DFT results

tetragonal barium tungsten oxide, barium-site cesium, substituted fraction x = 1/4 by r²SCAN -> net spin moment of the cell 1 μB, largest spin moment on one atom 0.115 μB
γ2-Mn5Al8, manganese-site hafnium (next to 3 Al and 9 Mn), substituted fraction x = 1/10 by r²SCAN -> density of states within about 0.4 eV of the Fermi level 0.502 states/eV per atom, spin polarisation near the Fermi level -26.36 %, net spin moment of the cell 24.04 μB, largest spin moment on one atom 3.162 μB
AgCl, (001) film, about 8 Å thick, with Na for the outermost Ag by LDA -> calculated band gap 1.8 eV
U3H2O10 (space group P-1), oxygen-site fluorine (site 5 of 5), substituted fraction x = 1/20 by LDA+U -> net spin moment of the cell 1 μB, largest spin moment on one atom 0.746 μB
HfCr6P4 (space group P-6m2), As substituting for P (6-fold site), 1 in 12 by r2SCAN+rVV10 -> density of states within about 0.4 eV of the Fermi level 0.552 states/eV per atom, spin polarisation near the Fermi level 0.46 %, net spin moment of the cell 32.44 μB, largest spin moment on one atom 2.162 μB
ScIn3Al3N7 (space group Cm) by r²SCAN -> mean electron mass 0.24 m_e
Ti5Ga11 (space group P4mm), titanium-site niobium (site 5 of 5), 20% Nb doping by r²SCAN -> density of states within about 0.4 eV of the Fermi level 0.364 states/eV per atom
Mn3Sn2Se2 (space group R-3m) by HSE06 -> largest spin moment on one atom 3.499 μB
YHg3 (space group P63/mmc) by GGA-PBEsol -> density of states within about 0.2 eV of the Fermi level 0.469 states/eV per atom
Ca2Pt3InAl4 (space group P-4m2) by TASK -> density of states within about 0.4 eV of the Fermi level 0.399 states/eV per atom
Ga2Si2O7 (space group C2/m), (110) surface, 9.7 Å film by HISS -> calculated band gap 6.1 eV
Sr2SnO4 (distrontium stannate) (space group Pbam) by HSE06 -> calculated widest gap near the Fermi level 4.137 eV, calculated gap between filled and empty levels 4.137 eV; vs measured: Sr2SnO4 (Cmce): optical gap 4.6 eV (roughly, at an unstated temperature, by optical absorption)
Ba2Pt3AgSn4 (space group P-4m2), neutral tin on the platinum site (5-fold site), supercell size: 30 atoms by r2SCAN+SOC -> density of states within about 0.4 eV of the Fermi level 0.469 states/eV per atom
RuCuAl2 (space group Fm-3m), aluminum-site germanium, substituted fraction x = 1/16 by rev-vdW-DF2 -> substitution energy 1.4 eV
Ge2Bi2Se5 (space group Cm) by r2SCAN+rVV10 -> hole mass (harmonic mean over directions) 0.378 m_e
FeIr3Ag2Rh10 (space group Pmm2), dopants on mutually distant sites by BEEF-vdW (remark: doubtful: it includes the strain energy of another functional's geometry) -> interaction energy of the pair (negative for attraction) 0.253 eV